Calculated properties

Q: What does r2SCAN meta-GGA give for LiInO2 (P-6m2) (at 4 GPa)?
A: The theoretical lowest direct bandgap is 1.537 eV.

Q: What does PBE+D3(BJ) give for Ti2CSe2 (I4/mmm) (at 6 GPa)?
A: The atomic volume is 16.4 Å^3/atom.

Q: What does DFT (PBE) give for Ti6V13Ga7 (R-3m)?
A: The maximum local spin moment is 0.000 μ_B.

Q: What does DFT (PBE) give for Ru2GeSi (P21) (-0.8% uniaxial strain along [010])?
A: The atomic volume is 13.9 Å^3/atom.

Task: estimate the DFT-LDA result for AuScO2 (R-3m).
Answer: average electron effective mass 0.31 m₀

Task: estimate the optB88-vdW result for VPtSe4 (P-3m1) (on the lattice of SnPtSe4).
Answer: electronic density of states near the Fermi level (within about 0.2 eV) 0.623 states/eV per atom, spin polarization near the Fermi level 79.85 % and maximum local spin moment 1.588 μ_B

Q: What does DFT (PBE) give for Li5VP2O9 (I4/mcm) (+1% biaxial strain in the (100) plane, other dimensions held)?
A: The mean nearest-neighbour (NN) spacing is 1.725 Å, the shortest P–X distance (X in the first shell) is 1.548 Å and the longest P–X distance (X = first-shell neighbor) is 1.569 Å.

Task: estimate the DFT (PBEsol) result for ordered CuI0.25Cl0.75 (P-43m).
Answer: average electron effective mass 0.19 m₀

Q: What does DFT (PBEsol) give for Cs2PdF6 (Fm-3m) (+1% uniaxial strain along [111])?
A: The atomic volume is 20.0 Å^3/atom.
Experiment gives unstrained Cs2PdF6 (Fm-3m) a volume of 20.25 Å³/atom (diffraction).

Task: estimate the DFT (PBEsol) result for BaS2 (C2/c) (remark: without LO-TO splitting).
Answer: top zone-centre optical mode 453 cm^-1
Experimentally, BaS2 (C2/c) has a highest zone-centre phonon of 474 cm⁻¹ (nanostructure, Raman).

Task: estimate the PBE0 result for CaTiO3 (Amm2).
Answer: theoretical lowest direct bandgap 5.168 eV
Experiment gives CaTiO3 (orthorhombic perovskite, Pnma) a smallest direct gap of 3.5 eV (Gamma-Gamma, approximate).

Q: What does DFT (PBE) give for Pb3ZrTi2O9 (P4mm) (+1.6% uniaxial strain along [001])?
A: The directionally averaged hole effective mass (harmonic mean) is 0.648 m₀, the ΔE vs. the undeformed cell is 0.214 meV atom⁻¹ and the axial stress under uniaxial loading (tensile positive) is 0.295 GPa.

Q: What does PBEsol+U give for cubic BaTiO3 (Pm-3m) (at 4 GPa, started as Imma) (remark: doubtful: it includes the strain energy of another functional's geometry)?
A: The enthalpy relative to the Pm-3m phase is -0.16 meV atom⁻¹.

Task: estimate the MACE-MPA-0 (machine-learned potential) result for CdHg5Te6 (C2) (remark: without LO-TO splitting).
Answer: top zone-centre optical mode 171 cm^-1

Task: estimate the TPSS result for a sheet of SnS.
Answer: theoretical lowest direct bandgap 1.490 eV

Task: estimate the PBE+U result for EuTb2Cr2O7 (C2/m).
Answer: heat of formation -3.18 eV/atom

Q: What does GFN1-xTB (tight binding) give for TiO2 (P3121) (remark: doubtful)?
A: The directionally averaged hole effective mass (harmonic mean) is 2.618 m₀.
When TiO2 (anatase, I41/amd) is measured, the hole mass is 0.8 m_e.

Q: What does optB88-vdW give for ordered Ge0.5Si0.5O2 (C2) (+2.4% uniaxial strain along [100], other dimensions held)?
A: The average electron effective mass is 1.44 m₀.

Q: What does PBE+D4 give for ZnCdSeTe (Pmm2) (+1% uniaxial strain along [010])?
A: The directionally averaged hole effective mass (harmonic mean) is 0.159 m₀, the ΔE vs. the undeformed cell is 0.431 meV atom⁻¹ and the axial stress under uniaxial loading (tensile positive) is 0.513 GPa.

Q: What does GW (G0W0 from LDA) give for cubic BaZrO3 (Pm-3m) (+1% biaxial strain in the (110) plane)?
A: The theoretical VBM–CBM gap is 4.72 eV.
In experiments on unstrained BaZrO3 (perovskite, Pm-3m), the band gap is 5.0 eV (powder, optical spectroscopy).

Q: What does HSE06 hybrid DFT give for ordered WS1.25Se0.75 (Pm) (Pm order with 55% unlike pairs)?
A: The theoretical lowest direct bandgap is 1.772 eV.

Task: estimate the DFT (PBE) result for rock-salt ZrN (Fm-3m).
Answer: electronic density of states near the Fermi level (within about 0.2 eV) 0.335 states/eV per atom and avg. Fermi velocity vF 10.20 10⁵ m/s

Q: What does PET-OMAD-S (machine-learned potential) give for Zn3SeTe2 (P3m1)?
A: The heat of formation is -0.47 eV/atom.

Q: What does PET-OMat-S (machine-learned potential) give for α-CsPbCl3?
A: The isotropic shear modulus μ (Hill approximation) is 9.38 GPa, the VRH Young's modulus is 24.63 GPa, the stiffness matrix element C11 is 48.99 GPa, the stiffness matrix element C12 is 8.39 GPa, the stiffness matrix element C44 is 5.27 GPa and the Poisson's ratio (Voigt–Reuss–Hill average) is 0.313.
When it is measured, the shear modulus is 5.67 GPa (cubic perovskite, 323 K, Hill average of single-crystal constants, pulse ultrasonic elastic constants), the C44 is 5.04 GPa (by ultrasound) and the Poisson's ratio is 0.373 (cubic perovskite, single crystal, 323 K, isotropic Hill average from single-crystal elastic constants, ultrasonic pulse).